First-principles data

dinickel phosphide (P-62m) by B3LYP => lattice parameter a 5.897 angstrom, cell length c 3.373 angstrom; vs experiment: a = 5.862, c = 3.367 Å (hexagonal)
orthorhombic arsenic(V) oxide by r²SCAN+D4 => lattice parameter a 4.636 angstrom, unit-cell edge length b 8.417 angstrom, cell length c 8.678 angstrom; vs experiment: a = 4.626, b = 8.449, c = 8.646 Å (diffraction, on the paper's own axes)